Computed values

| formula | space group | system | method | remark | result | observed |
|---|---|---|---|---|---|---|
| hexagonal CsMnI3 (cesium manganese iodide) | No. 194 | ε_biax = -3.6% in the (0001) plane, all other strains zero | r2SCAN meta-GGA | - | net magnetization 0.0 μB/atom | - |
| rhombohedral ordered Hf0.8Zr0.2N | No. 166 | pressurized to 9 GPa | DFT (PBEsol) | - | relative volume change -2.908 % | - |
| orthorhombic CrNbS4 | No. 65 | [001] axis strained by +2%, remaining dimensions unchanged | DFT (PBEsol) | - | N(E) within ~0.2 eV of EF 0.480 states/eV per atom; near-EF spin polarization 32.28 %; largest local magnetic moment (spin contribution) 2.235 Bohr magnetons; strain energy per atom 2.872 meV atom⁻¹; stress along the uniaxial loading direction (positive for tension) 2.860 GPa | - |
| trigonal ordered Ga0.75Al0.25As | No. 156 | uniaxially strained by -1.5% along [0001] | DFT (PBEsol) | without LO-TO splitting | highest phonon wavenumber at q = 0 (without LO–TO splitting) 371 1/cm | - |
| BaFe2P2O8 | P-1 | - | PBE+U | - | a 4.923 Å; unit cell dimension b 4.940 Å; c 8.426 Å | - |
| tetragonal YGaN2 | No. 123 | - | DFT (PBEsol) | - | formation energy from the elements -0.8 eV/atom | - |
| monoclinic HfTi2TaN4 | No. 10 | - | r2SCAN meta-GGA | - | N(E) within ~0.2 eV of EF 0.416 states/eV per atom | - |
| monoclinic La2LuScO6 | No. 6 | - | WC | - | theoretical band gap 3.5 eV | - |
| tetragonal Pb2TiSnO6 | No. 107 | - | r2SCAN meta-GGA | - | electron band mass 0.33 m_e | - |
| cubic NiW2 | No. 225 | - | DFT (PBEsol) | - | formation energy from the elements 0.8 eV/atom | - |
| NiIn2 | Fm-3m | - | DFT-LDA | - | theoretical band gap 0.0 eV | - |
| CuPt-type In0.5Ga0.5P | - | - | DFT (PBE) | - | theoretical minimum direct band gap 0.528 eV | band gap = 1.8 eV (spontaneously ordered sample, approximate value) |
| anti-Ruddlesden–Popper Ba4As2O | I4/mmm | +2.4% biaxial strain in the (100) plane, other dimensions held | DFT (PBEsol) | doubtful | strain energy per atom 11.48 meV atom⁻¹ | - |
| trigonal Cu2ScGaO4 | No. 149 | - | DFT (PBE) | - | hole eff. mass (directional harmonic avg.) 2.832 m_e; ΔE relative to the P-3m1 configuration 5.981 meV atom⁻¹ | - |
| WC-type tantalum monocarbide | No. 187 | - | DFT (PBE) | - | volume 12 Å3/atom | TaC (Fm-3m): volume = 11.04 Å³/atom (diffraction) |
| MgSnN2 | P-4m2 | - | r2SCAN+D3(BJ) | doubtful: it includes the strain energy of another functional's geometry | formation energy from the elements -0.5 eV/atom | - |
| cubic NiSc | No. 221 | +1.5% biaxial strain parallel to (001) | DFT (PBEsol) | - | lowest zone-center optical phonon frequency (negative if imaginary) 191.7 1/cm | - |
| monoclinic Ba4Fe6ReO16 | No. 5 | - | r2SCAN meta-GGA | - | largest local magnetic moment (spin contribution) 3.940 Bohr magnetons | - |
| hexagonal TiMoS2Te2 | No. 187 | ε_biax = +1.5% in the (0001) plane, all other strains zero | rev-vdW-DF2 | - | mean nearest-neighbor separation 2.612 Å; minimum first-shell coordination distance d_min of Te 2.767 Å; distance from tellurium to the furthest atom in its first coordination sphere 2.767 Å | - |
| rhombohedral Li5NCl2 | No. 166 | uniaxially strained by -1.5% along [1-100] | r2SCAN meta-GGA | without LO-TO splitting | highest phonon wavenumber at q = 0 (without LO–TO splitting) 665 1/cm | - |
| rock-salt strontium sulphide | No. 225 | - | DFT (PBEsol) | without LO-TO splitting | highest phonon wavenumber at q = 0 (without LO–TO splitting) 181 1/cm | zone-centre TO phonon = 194 cm⁻¹ (NaCl type) |
| hexagonal ordered W0.5Mo0.5Se2 | No. 187 | +1.5% biaxial strain parallel to (0001) | PET-OMAD-S+D3(BJ) (machine-learned potential) | - | lowest zone-center optical phonon frequency (negative if imaginary) 31.52 1/cm | - |
| rhombohedral ordered Cd0.5Zn0.5Se0.5Te0.5 | No. 160 | - | HSE06+D3(BJ)-ATM | - | theoretical minimum direct band gap 1.539 eV | - |
| CaF2-type platinum dialuminide | - | - | WC | - | N(E) within ~0.2 eV of EF 0.392 states/eV per atom; ⟨vF⟩ 9.969 10⁵ m/s | - |